Calculated properties

Formula; Symmetry; Case; Theory; Remark; Result; experiment
OZn; #156; +1.2% isotropic strain within the (0001) plane; DD-RSH-CAM; -; calculated minimum direct band gap 3.745 eV; unstrained OZn (wurtzite, P63mc): band gap 3.37 eV
CaPbTe₂; #123; -; WC; -; calculated minimum direct band gap 1.002 eV; -
BaS₃; #41; +2.4% [010] uniaxial strain; HSE06 hybrid DFT; -; calculated minimum direct band gap 2.203 eV; BaS3 (P-421m): optical gap 2.6 eV (give or take 0.1, at room temperature, from a Tauc plot of transmittance, on a polycrystalline film)
PRbS₃; #71; -; revPBE0; -; calculated minimum direct band gap 3.785 eV; -
As₄Au₂Ba₃Hg₂; #164; -; revPBE0; -; calculated minimum direct band gap 0.855 eV; -
Ga2O3; Pbcn; -1% uniaxial strain along [001]; DD-r2SCANH; -; calculated minimum direct band gap 5.668 eV; unstrained Ga2O3 (β, C2/m): smallest direct gap 4.9 eV (ARPES)
TlMgGaCl6; P312; -; HSE06 hybrid DFT; -; "calculated minimum direct band gap 4.613 eV; hole conductivity effective mass (directional harmonic mean) 0.713 m₀; Voigt–Reuss–Hill shear modulus 8.70 GPa; aggregate Young's modulus Y (VRH) 22.84 GPa; elastic constant C11 44.41 GPa; elastic constant C12 19.34 GPa"; -
Li6YLuAs4; C2/m; +2% biaxial strain in the (100) plane; DFT (PBEsol); doubtful: the gap is so narrow that the bands may be crossed or inverted; calculated minimum direct band gap 0.016 eV; -
AcRbSeTe; #160; in the unit cell of KAcSeTe; HSE03; -; calculated minimum direct band gap 2.879 eV; -
MgZnSSe; Pmm2; at 0.5 GPa; HSE06 hybrid DFT; -; calculated minimum direct band gap 3.212 eV; -
AgC₂K; #123; -2.25% isotropic strain within the (110) plane; r2SCAN+D3(BJ)-ATM; -; calculated minimum direct band gap 2.631 eV; -
Al₂BeSeTe₃; #1; [100] axis strained by +3%, remaining dimensions unchanged; HSE06 hybrid DFT; -; calculated minimum direct band gap 2.478 eV; -
N₆Zn; #14; +1% isotropic strain within the (100) plane; rVV10; -; calculated minimum direct band gap 3.658 eV; -
Cl₂Hg₃Te₂; #199; -; HISS+SOC; -; calculated minimum direct band gap 3.128 eV; smallest direct gap 2.82 eV (295 K, absorption edge)
1T-Se₂Sn; -; -; rVV10; doubtful: it relaxed to a cell whose proportions differ from the given one's by over 8%; calculated minimum direct band gap 0.319 eV; smallest direct gap 1.97 eV (CdI2 type, single crystal, 77 K, allowed direct transitions, optical absorption edge)
Al₃As₃Ga₂Sb₂; #8; +1% isotropic strain within the (001) plane; HISS; -; "calculated minimum direct band gap 1.911 eV; E_strain 2.101 meV/atom; avg. in-plane stress (+ = tension) 1.337 GPa"; -